Simulation summary

LuPd3 (Pm-3m), (111) surface, 6.9 Å film / DFT-PBE / calculated energy gap: 0.00 eV [observed: bulk LuPd3 (Pm-3m): band gap = 0 eV (a metal, no gap)]
PtPdSe4 (P21/c, No. 14), (010) surface, 11.8 Å thin film / hybrid DFT (HSE06) / conduction band minimum below the vacuum level: 4.34 eV
PdNiSi2 (Pmc21, No. 26) / DFT (r2SCAN) / D(E) averaged from about 0.2 eV below to about 0.2 eV above EF: 0.236 states/eV per atom
B2 MgAg (Pm-3m) / DFT-PBE / V/N: 18.5 Å³ per atom [observed: volume = 18.00 Å³/atom (diffraction)]
AlSc4N5 (I4/m, No. 87), (100) surface, 13.9 Å thin film / hybrid DFT (HSE06) / E_vac − E_VBM: 4.20 eV
cubic argentous oxide (Pn-3m, No. 224), oxygen-site fluorine (F(O)), sublattice concentration 1/8 / vdW-DF-cx (remark: doubtful) / substitution energy: -0.19 eV
MgAg2Cd (Fm-3m), (110) surface, 4.7 Å film / DFT-PBEsol (remark: doubtful) / D(E) averaged from about 0.2 eV below to about 0.2 eV above EF: 0.484 states/eV per atom
Sn2GeSi5 (Pm, No. 6) / DFT (LDA) (remark: doubtful: the gap is so narrow that the bands may be inverted) / harmonic average of the effective mass of holes over crystal directions: 0.139 m_e
NbSiC2, (11-20) film, about 8 Å thick, with Ti for the outermost Nb / DFT-PBEsol / density of states at the Fermi level: 0.447 states/eV per atom
silver indium telluride (R-3m, No. 166), neutral antisite tellurium on the silver sublattice (Te(Ag)), vs. pure elements, 28 atoms/cell / DFT-PBEsol / formation energy E_f: 0.28 eV
In2AlNP2 (P3m1, No. 156), neutral antisite phosphorus on the nitrogen sublattice (P(N)), vs. pure elements, 24 atoms/cell / SevenNet-l3i5 (machine-learned potential) / formation energy E_f: -0.85 eV
Cs2PdC2 (P-3m1, No. 164), (11-20) surface, 11.5 Å thin film / PET-MAD-S 1.6 (machine-learned potential) / surface energy: 0.26 J m⁻²
PbSnSeTe (R3m), (11-20) surface, 8.8 Å film / HSE06@PBE / calculated Eg (direct): 1.201 eV
NbRu3Al2 (Cmmm), neutral B interstitial, 24-atom cell / rev-vdW-DF2 / D(E) averaged from about 0.4 eV below to about 0.4 eV above EF: 0.197 states/eV per atom
ZnO (Immm), neutral O vacancy, under -1% of biaxial strain in the (110) plane, 32-atom cell / DFT-PBE / average outward displacement of the defect's nearest neighbors: -0.065 Å / max. displacement of host atoms: 0.071 Å
Ga3AsP2 (P21, No. 4), gallium-site tin (Sn(Ga)) (site 2 of 3), sublattice concentration 1/12 / PET-MAD-S 1.6 (machine-learned potential) / substitution energy: 1.09 eV
In5As3Sb2 (I-4m2, No. 119) / DFT (r2SCAN) / formation enthalpy: -0.31 eV atom⁻¹
scandium(III) oxide (R-3c, No. 167), (0001) surface, 4.7 Å thin film / DFT-PBE / E_vac − E_VBM: 3.88 eV
CdPb3O4 (P4mm, No. 99), 2D sheet, layer count 1 / PBE0@PBE (remark: doubtful) / conduction band minimum below the vacuum level: 2.07 eV
MgMnMo2N4 (P-3m1, No. 164), (11-20) surface, 4.3 Å thin film / DFT (r2SCAN) (remark: doubtful) / vacuum work function: 4.00 eV
Ba4ICl7 (Pm), neutral H interstitial, 24-atom cell / PBE+D3 (remark: doubtful: differences from other cells or methods may come from unequal k-meshes, smearings or other settings) / maximum atom-resolved spin moment: 0.304 μ_B
trigonal Te (P3221) / MACE-MPA-0 (machine-learned potential) (remark: doubtful) / V/N: 32.6 Å³ per atom [observed: volume = 33.94 Å³/atom (diffraction)]
GaInSb2 (P3m1, No. 156) / DFT (LDA) / a-axis lattice constant: 4.410 Å / c-axis length: 7.293 Å
VSnSe4 (P2/m, No. 10), 2D sheet, 2 layers thick / PBE+D3(BJ) / mean distance to the closest neighbouring atom: 2.531 Å / vertical distance between the top and bottom atoms: 8.980 Å / mean layer spacing: 5.827 Å
WMoS4 (P-6m2), Fe substituting for Mo, under +2% of biaxial strain in the (0001) plane, 1 in 4 / PBE+D3(BJ) / substitution energy: 2.84 eV
CaLaCd2 (Fm-3m, No. 225), (110) surface, 8.1 Å thin film / PBE+D4 / vacuum work function: 3.15 eV
SnGeTiSiO8 (Imm2), N substituting for O (next to 1 Ge, 1 Si and 1 Ti), 1 in 24 / hybrid DFT (HSE06) / calculated widest DOS gap near the Fermi level EF: 2.995 eV / calculated HOMO-LUMO gap: 2.995 eV / net μ_spin per cell: 1 μ_B / maximum atom-resolved spin moment: 0.643 μ_B
SiGe2C2 (Cm) / GFN1-xTB (tight binding) / V/N: 14.7 Å³ per atom
Si3CGe2 (I-4m2, No. 119) / DFT-PBEsol / a-axis lattice constant: 3.611 Å / c-axis length: 15.61 Å
2H-tin(IV) sulfide / B3LYP / calculated Eg (direct): 2.910 eV [observed: smallest direct gap = 2.88 eV (CdI2 type (C6), direct transition, optical absorption)]
Mg3ZnO4 (R-3m) / DFT-PBE / calculated widest DOS gap near the Fermi level EF: 3.116 eV / calculated HOMO-LUMO gap: 3.116 eV
Sn2PtS6 (P-3m1, No. 164), sulfur-site arsenic (As(S)) (site 1 of 3), sublattice concentration 1/24 / PBE+D3(BJ) (remark: doubtful: the moment doesn't fit the electron count, so bands are partly filled on this k-mesh) / net μ_spin per cell: 0.783 μ_B / maximum atom-resolved spin moment: 0.122 μ_B